First-principles data

With DFT-r2SCAN, we obtain for GeAl2O4 (Ama2) an average high-frequency dielectric constant of 3.114 and a static refractive index n(0) averaged over directions of 1.765.
Calculations on trigonal BaSi2 (under biaxial strain of -1.5% in the (0001) plane) with rMS-RPBEl yield a V/N of 25 Å^3/atom. Experimentally, unstrained BaSi2 (P-3m1) has a volume of 25.20 Å³/atom (diffraction).